According to DFT-PBEsol, TaGa3 (I4/mmm) has a volume of 15 Å³ per atom. In the lab, it shows a volume of 16.05 Å³/atom (diffraction). According to PET-OMat-S+D3(BJ) (machine-learned potential), WZ gallium(III) arsenide has a mean lattice thermal conductivity at 300 K of 32.12 W/(m K), a lattice thermal conductivity across the c axis at 300 K of 32.39 W/(m K), a lattice thermal conductivity along the c axis at 300 K of 31.57 W/(m K) and a mean lattice thermal conductivity at 300 K with a single isotope of each element of 32.65 W/(m K). Measurements on GaAs (F-43m) find a thermal conductivity of 0.46 W/(cm K) (high resistivity), a thermal conductivity of 0.46 W/(cm K) (300 K) and a thermal conductivity of 46 W/(m K) (typical value).